DFT results

r2SCAN run on BaCu2Sb2Se6 (No. 2) finished: lattice constant a = 6.132 Å, lattice constant b = 7.368 Å, lattice constant c = 8.769 Å
PBEsol run on USAs (No. 129) finished: lattice constant a = 3.800 Å, lattice constant c = 7.932 Å [measured: a = 3.88, c = 8.16 Å (X-ray diffraction)]
PBEsol run on RuAgCu2 (P3m1) finished: lattice constant a = 2.652 Å, lattice constant c = 8.768 Å, density = 10.45 g/cm³, mean distance to the nearest neighbour = 2.569 Å, shortest distance between two atoms = 2.512 Å
r2SCAN run on Pb3Zn2S5 (No. 8) finished: lattice constant a = 6.916 Å, lattice constant b = 3.993 Å, lattice constant c = 17.95 Å
r2SCAN run on FeCu8 (No. 139) (remark: not the ground state) finished: lattice constant a = 7.654 Å, lattice constant c = 3.560 Å, density = 8.986 g/cm³, mean distance to the nearest neighbour = 2.531 Å, shortest distance between two atoms = 2.529 Å
r2SCAN run on WMoCuAl5 (P4/mmm) finished: lattice constant a = 3.754 Å, lattice constant c = 8.219 Å
HSE06 run on yttrium orthoaluminate perovskite, hydrogen replacing oxygen (5-fold site), 8.33% H finished: lattice constant a = 5.262 Å, lattice constant b = 7.374 Å, lattice constant c = 5.262 Å, mean distance from the doped site to its 2 nearest neighbours = 2.010 Å, change in volume per atom = 0.707 %
r2SCAN run on SbTaO4 (No. 52), tungsten replacing tantalum, 1 in 8 finished: lattice constant a = 5.548 Å, lattice constant b = 11.89 Å, lattice constant c = 4.971 Å, mean distance from the doped site to its 6 nearest neighbours = 1.969 Å, change in volume per atom = -0.117 %
PBEsol run on Mn2FeGa, (110)-oriented film, about 8 Å thick (remark: doubtful) finished: lattice constant a = 4.009 Å, lattice constant b = 5.670 Å, mean distance to the nearest neighbour = 2.378 Å, height between the outermost atoms = 6.782 Å
HSE06 run on LiLuS2 (R-3m) finished: lattice constant a = 3.826 Å, lattice constant c = 18.41 Å, density = 5.250 g/cm³, mean distance to the nearest neighbour = 2.685 Å, mean distance from S to its 6 nearest neighbours = 2.690 Å [measured: a = 3.813, c = 18.41 Å (α-NaFeO2 type, X-ray diffraction)]
r2SCAN run on Y2ScInN4 (No. 25) finished: lattice constant a = 4.777 Å, lattice constant b = 4.791 Å, lattice constant c = 9.377 Å
r2SCAN run on BaAg2SiS2Te2 (C2) finished: lattice constant a = 9.763 Å, lattice constant b = 8.390 Å, lattice constant c = 7.184 Å, density = 5.244 g/cm³, mean distance to the nearest neighbour = 2.506 Å, β of the conventional cell = 131.1 °